Simulation summary

[GGA-PBE] fcc aluminum, relaxed from fcc: DOS near E_F (about ±0.2 eV) = 0.412 states/eV per atom, mean Fermi velocity ⟨v_F⟩ = 14.34 10⁵ m/s, G_H = 28.00 GPa, Young's modulus E in the Hill approximation = 75.10 GPa, total energy relative to the hexagonal close-packed (A3) phase = -29.73 meV per atom; vs experiment: shear modulus 25 GPa (fcc, 298 K), Young's modulus 70 GPa (thin rod)
[GGA-PBE] α-Zr (space group P63/mmc): DOS near E_F (about ±0.2 eV) = 1.027 states/eV per atom, mean Fermi velocity ⟨v_F⟩ = 3.260 10⁵ m/s
[GGA-PBEsol] ZrNbN₂ (space group #123): DOS near E_F (about ±0.2 eV) = 0.434 states/eV per atom, mean Fermi velocity ⟨v_F⟩ = 8.547 10⁵ m/s
[GGA-PBE] FeCoNi₂B₂ (space group #42), under uniaxial strain of +2.4% in the [010] direction: DOS near E_F (about ±0.2 eV) = 0.872 states/eV per atom, spin polarisation of the electronic states near the Fermi level = -34.56 %, maximum local spin moment = 1.986 μB
[GGA-PBE] Li₃Ga₂ (space group #166): DOS near E_F (about ±0.2 eV) = 0.192 states/eV per atom, polarization-averaged intraband plasma energy = 5.556 eV, basal-plane Drude plasma energy ħω_p = 5.798 eV, ħω_p,c = 5.038 eV, ⟨ρλ⟩ (orientational average) = 15.48 10⁻¹⁶ Ω m², in-plane ρ_0 × λ (⊥ c) = 14.26 10⁻¹⁶ Ω m²
[r²SCAN] CrNi₄ (space group #87): DOS near E_F (about ±0.2 eV) = 1.167 states/eV per atom
[SCAN] Hf3Nb2N5 (space group R-3m), at 6 GPa: DOS near E_F (about ±0.2 eV) = 0.327 states/eV per atom
[r²SCAN] Ga₃AlN₂As₂ (space group #8): DOS near E_F (about ±0.2 eV) = 0.025 states/eV per atom
[r²SCAN] Nb₅CN₄ (space group #166), at a pressure of 3 GPa: DOS near E_F (about ±0.2 eV) = 0.396 states/eV per atom
[GGA-PBEsol] NiAs-type chromium monotelluride, -3% (0001) biaxial strain: DOS near E_F (about ±0.2 eV) = 0.736 states/eV per atom, mean Fermi velocity ⟨v_F⟩ = 3.610 10⁵ m/s, spin polarisation of the electronic states near the Fermi level = 26.27 %, maximum local spin moment = 2.915 μB, energy difference ΔE with respect to the unstrained lattice = 13.74 meV per atom, average in-plane stress (σ_xx + σ_yy)/2 (tensile > 0) = -3.263 GPa; vs experiment: unstrained CrTe (NiAs type, P63/mmc): ordered moment 2.45 μB (for Cr)
[TPSS] ZrSSe (space group #160), keeping the MoSSe lattice: DOS near E_F (about ±0.2 eV) = 0.725 states/eV per atom, mean Fermi velocity ⟨v_F⟩ = 2.568 10⁵ m/s
[WC+SOC] simple cubic bismuth: DOS near E_F (about ±0.2 eV) = 0.607 states/eV per atom, mean Fermi velocity ⟨v_F⟩ = 11.92 10⁵ m/s
[DFT-LDA] B1 niobium(IV) carbide: DOS near E_F (about ±0.2 eV) = 0.357 states/eV per atom, mean Fermi velocity ⟨v_F⟩ = 8.243 10⁵ m/s, G_H = 228.8 GPa, Young's modulus E in the Hill approximation = 559.9 GPa, elastic modulus C11 = 760.3 GPa, elastic modulus C12 = 126.0 GPa; vs experiment: shear modulus 198 GPa (room-temperature experiment of Brown et al. 1966), Young's modulus 580 GPa, C11 620 GPa (rock salt, single crystal), C12 200 GPa (rock salt, single crystal)
[GGA-PBE] Sn3Ge3Si4 (space group Imm2), +1.5% biaxial strain in the (001) plane, other dimensions held: DOS near E_F (about ±0.2 eV) = 0.085 states/eV per atom, energy difference ΔE with respect to the unstrained lattice = 4.497 meV per atom, average in-plane stress (σ_xx + σ_yy)/2 (tensile > 0) = 1.898 GPa
[TPSS] Ti2CuAl (space group P4/mmm): DOS near E_F (about ±0.2 eV) = 0.998 states/eV per atom
[GGA-PBE] YCI, 2D sheet: DOS near E_F (about ±0.2 eV) = 0.303 states/eV per atom
[GGA-PBEsol] Ti₄Al₂CN (space group #164): DOS near E_F (about ±0.2 eV) = 0.441 states/eV per atom
[rev-vdW-DF2] WReS₄ (space group #187): DOS near E_F (about ±0.2 eV) = 0.626 states/eV per atom
[GGA-PBE] TiVC₂ (space group #166), shear strain of +2.25% between the [1-100] and [0001] directions: DOS near E_F (about ±0.2 eV) = 0.425 states/eV per atom, mean Fermi velocity ⟨v_F⟩ = 4.009 10⁵ m/s, energy difference ΔE with respect to the unstrained lattice = 3.194 meV per atom, shear stress τ = 4.847 GPa
[r²SCAN] Ru₃Ni₃P₄ (space group #25), under uniaxial strain of +1.6% in the [001] direction: DOS near E_F (about ±0.2 eV) = 0.527 states/eV per atom
[GGA-PBEsol] GaAlNAs (space group #156), keeping the GaAlNP lattice (remark: doubtful): DOS near E_F (about ±0.2 eV) = 0.125 states/eV per atom
[GGA-PBE] TiNb₂Mo₅ (space group #8), -1.6% (001) biaxial strain: DOS near E_F (about ±0.2 eV) = 0.669 states/eV per atom, energy difference ΔE with respect to the unstrained lattice = 10.11 meV per atom, average in-plane stress (σ_xx + σ_yy)/2 (tensile > 0) = -5.877 GPa
[AM05] orthorhombic platinum silicide: DOS near E_F (about ±0.2 eV) = 0.223 states/eV per atom
[GGA-PBE] TaW₃N₄ (space group #38): DOS near E_F (about ±0.2 eV) = 0.475 states/eV per atom